Calculated properties

Q: What does DFT (PBEsol) give for Ba2 O6 Ru1 Sn1 (#225)?
A: The bulk modulus is 156 GPa.

Task: estimate the DFT (PBEsol) result for TaCu (Pm-3m).
Answer: bulk modulus 206 GPa

Q: What does MACE-MPA-0 (machine-learned potential) give for O5 Sb1 Ta1 (#10)?
A: The bulk modulus is 176 GPa.

Task: estimate the MACE-MPA-0 (machine-learned potential) result for ordered InP₀.₈₇₅As₀.₁₂₅ (#146).
Answer: bulk modulus 55 GPa

Q: What does DFT (PBEsol) give for rock salt barium selenide (#225)?
A: The bulk modulus is 40 GPa.
Measurements on it find a bulk modulus of 39.6 GPa (298 K, isothermal).

Task: estimate the SevenNet-0 (machine-learned potential) result for Au1 Cu3 Mg2 (#166).
Answer: bulk modulus 100 GPa

Q: What does DFT-LDA give for C2 Co6 Ge1 Zn1 (#123)?
A: The bulk modulus is 272 GPa.

Q: What does DFT (PBEsol) give for Fe2 N3 (#164)?
A: The bulk modulus is 243 GPa.

Q: What does SevenNet-l3i5 (machine-learned potential) give for Cd1 F3 H3 Pb1 (#47)?
A: The bulk modulus is 30 GPa.

Q: What does DFT-LDA give for lithium zinc nitride (#215)?
A: The bulk modulus is 121 GPa.

Q: What does MACE-MPA-0 (machine-learned potential) give for Cu2InGaO4 (P-3m1)?
A: The bulk modulus is 129 GPa.

Q: What does EAM (force field) give for PdNi2 (P-3m1)?
A: The bulk modulus is 144 GPa.

Task: estimate the MACE-MPA-0 (machine-learned potential) result for I4 Pd1 Pt1 (#7).
Answer: bulk modulus 9 GPa

Task: estimate the PBEsol+D3 result for ordered LiCl₀.₂Br₀.₈ (#139).
Answer: bulk modulus 32 GPa

Q: What does MACE-MPA-0 (machine-learned potential) give for Ta6WC7 (C2/m)?
A: The bulk modulus is 387 GPa.

Task: estimate the PET-OMat-S (machine-learned potential) result for ilmenite-type magnesium metasilicate.
Answer: bulk modulus 188 GPa
When it is measured, the bulk modulus is 210 GPa (ilmenite).

Task: estimate the PET-OMAD-S (machine-learned potential) result for As1 Ga3 P2 (#119).
Answer: bulk modulus 73 GPa

Q: What does PBE+D3(BJ) give for InGaAl2O6 (R3)?
A: The bulk modulus is 195 GPa.

Q: What does PET-OMAD-S (machine-learned potential) give for SnAl7 (P4/mmm) (on the lattice of GaAl7)?
A: The bulk modulus is 100 GPa.

Q: What does MACE-MPA-0 (machine-learned potential) give for As1 Cd2 I1 (#166)?
A: The bulk modulus is 38 GPa.

Q: What does PBE+D3(BJ) give for nickel ditelluride (#205)?
A: The bulk modulus is 89 GPa.
When NiTe2 (P-3m1) is measured, the bulk modulus is 53.3 GPa (synchrotron powder XRD at room temperature).

Task: estimate the SevenNet-l3i5 (machine-learned potential) result for Al1 Ga1 Li2 O4 (#12).
Answer: bulk modulus 135 GPa

Q: What does r2SCAN meta-GGA give for lead(II) sulfide (#194)?
A: The bulk modulus is 59 GPa.
Experiment gives PbS (galena, Fm-3m) a bulk modulus of 59.3 GPa (single crystal, 298 K, from single-crystal elastic constants).

Q: What does PBEsol+D3(BJ) give for ordered Cd₀.₈Hg₀.₂Se (#119)?
A: The bulk modulus is 57 GPa.